Within LDA, BiSO$_3$F(010) (space group P2$_1$/m, #11) (10.6 Å slab) is found to have an IP of 6.29 eV.
An Al-on-Zn substitution (site 4 of 4) in HgZn$_2$Te$_3$ (space group Pm, #6) (substituted fraction x = 1/8) was studied in r²SCAN (remark: doubtful), where its substitution energy E$_{sub}$ equals 0.97 eV.
Within r²SCAN, Mg$_4$PdZn$_2$ (space group R$\bar{3}$m, #166) is found to have a formation energy of -0.24 eV per atom.
LuIn8As9 (space group R3m) (far pair) was studied in SCAN+rVV10, where its computed width of the largest electronic gap close to E$_F$ equals 0.343 eV and its computed electronic gap between occupied and empty levels equals 0.343 eV.
Within r²SCAN, a neutral Li interstitial in Sc3Ga3Al2N8 (space group P-4) (32-atom cell) is found to have a largest displacement of a host atom of 0.160 angstrom.
The (11-20) surface of InAlBP3 (space group P3m1) (3.7 Å film) was studied in PBEsol, where its IP equals 5.59 eV.
Hf$_3$Mo$_2$Pd(010) (space group Cmmm, #65) (13.7 Å slab) was studied in TM (remark: doubtful: it includes the strain energy of another functional's geometry), where its surface energy equals 2.88 J m⁻².
Within MACE-MPA-0 (machine-learned potential), a Zn-on-Cu substitution in CoAg$_2$Cu (space group Pmm2, #25) (substituted fraction x = 1/8) is found to have a substitution energy E$_{sub}$ of -0.67 eV.
A neutral missing S atom (next to 6 Ti) in ZrTi$_3$C$_2$S$_2$ (space group P3m1, #156) (32-atom supercell, referenced to the pure elements) was studied in r²SCAN, where its E$_{form}$ equals 3.98 eV.
A neutral missing Au atom in Ti$_6$PtAu (space group Pm$\bar{3}$, #200) (supercell size: 32 atoms) was studied in HSE06, where its electronic density of states near the Fermi level (within about 0.4 eV) equals 0.694 states/eV per atom.
Within PBEsol, a Pd-on-Au substitution in La$_2$AuIn$_8$ (space group P4/mmm, #123) (substituted fraction x = 1/4) is found to have an electronic density of states near the Fermi level (within about 0.4 eV) of 0.442 states/eV per atom.
CaMg$_3$Al$_8$ (space group P3m1, #156) was studied in PBEsol+D3(BJ), where its electronic density of states near the Fermi level (within about 0.4 eV) equals 0.435 states/eV per atom.
Within GAM, Zr$_6$RuIn (space group R$\bar{3}$, #148) is found to have an electronic density of states near the Fermi level (within about 0.2 eV) of 1.086 states/eV per atom.
ScPt$_2$Zn (space group I$\bar{4}$m2, #119) was studied in PBEsol, where its average volume per atom equals 15.4 A^3/atom.
Within r2SCAN-L, ZrNi$_4$Ga (space group F$\bar{4}$3m, #216) is found to have an electronic density of states near the Fermi level (within about 0.4 eV) of 0.846 states/eV per atom.
CsYbI$_3$(001) (space group Pnma, #62) (4.2 Å slab) was studied in HSEsol (remark: 4f levels left out), where its E$_{vac}$ − E$_{CBM}$ equals 2.33 eV.
An In-on-Co substitution in CsCl-type CoSi (space group Pm$\bar{3}$m, #221) (12.5% In doping) was studied in HSE06 (remark: doubtful), where its net spin magnetisation per cell equals 3.564 μ_B.
A thin film exposing the (110) face of Sc$_2$NiGa (film thickness ~9 Å, plane indexed on the ordered lattice, Co replacing the outermost Ni atoms) was studied in HSE06, where its computed E$_{gap}$ equals 0.00 eV.
Experiment gives CdPo (F-43m) a volume of 37.01 Å³/atom (diffraction). Within PET-MAD-S 1.6 (machine-learned potential), CdPo (space group F-43m) is found to have an average volume per atom of 38.0 A^3/atom.
Within LDA, Ag$_2$CuAl$_2$(010) (space group Imm2, #44) (3.8 Å slab) (remark: doubtful) is found to have an electronic density of states near the Fermi level (within about 0.2 eV) of 0.341 states/eV per atom.
CoPt$_5$ (space group Cmmm, #65) was studied in PBEsol+DMFT, where its highest long-lived on-site d-electron moment in the paramagnetic (PM) phase equals 1.793 μ_B, its maximum short-time (τ = 0) d-shell moment equals 1.998 μ_B and its mass enhancement m*/m equals 2.850.
Within PBEsol, a Nb-on-Ti substitution (site 1 of 8) in Ti$_2$Ta (space group P2$_1$/m, #11) (substituted fraction x = 1/32) is found to have a substitution energy E$_{sub}$ of -0.02 eV.
Within r2SCAN+SOC, a neutral missing Se atom (site 1 of 2) in Pb$_7$Se$_4$Te$_3$ (space group Immm, #71) (28-atom supercell, referenced to the pure elements) (remark: doubtful: it includes the strain energy of another functional's geometry) is found to have an E$_{form}$ of 2.31 eV.
Within optPBE-vdW, neutral H in an interstitial position in La$_4$RhO$_7$ (space group C2/m, #12) (supercell size: 36 atoms) is found to have an electronic density of states near the Fermi level (within about 0.4 eV) of 0.190 states/eV per atom.
HoB$_{12}$(001) (space group Fm$\bar{3}$m, #225) (7.4 Å slab) was studied in LDA+U+SOC (remark: doubtful: it includes the strain energy of another functional's geometry), where its surface energy equals 3.85 J m⁻².
Within LDA, In$_3$Sn(111) (space group Pm$\bar{3}$m, #221) (8.1 Å slab) (remark: doubtful: it includes the strain energy of another functional's geometry) is found to have a surface energy of 0.47 J m⁻².
LaPd$_4$Al (space group Cmmm, #65) was studied in HSE06, where its electronic density of states near the Fermi level (within about 0.4 eV) equals 0.280 states/eV per atom.
Within optPBE-vdW, a Ti-on-Ta substitution (site 1 of 2) in 4Hc-TaSe$_2$ (substituted fraction x = 1/16) (remark: doubtful: the cells may differ in a second way, such as a distortion that only some of them made, so their differences needn't come from the stated change) is found to have an electronic density of states near the Fermi level (within about 0.4 eV) of 0.634 states/eV per atom.
A Li-on-Pd substitution in CsCl-type MnPd (substituted fraction x = 1/16) was studied in PBEsol, where its electronic density of states near the Fermi level (within about 0.4 eV) equals 0.650 states/eV per atom, its net spin magnetisation per cell equals 0.000 μ_B and its maximum atom-resolved spin moment equals 3.851 μ_B.
A Ga-on-Si substitution in YRuPdSi$_2$ (space group I$\bar{4}$m2, #119) (substituted fraction x = 1/10) was studied in r2SCAN+SOC, where its electronic density of states near the Fermi level (within about 0.4 eV) equals 0.416 states/eV per atom.
CaSn$_4$Se$_6$ (space group Cmm2, #35) was studied in HSE06, where its electronic density of states near the Fermi level (within about 0.4 eV) equals 0.312 states/eV per atom.
Within DD-r2SCANH, an Ag-on-Mo substitution in α-MoO$_3$ (space group Pnma, #62) (12.5% Ag doping) is found to have a computed electronic gap between occupied and empty levels of 1.588 eV, a net spin magnetisation per cell of 3 μ_B and a maximum atom-resolved spin moment of 1.021 μ_B.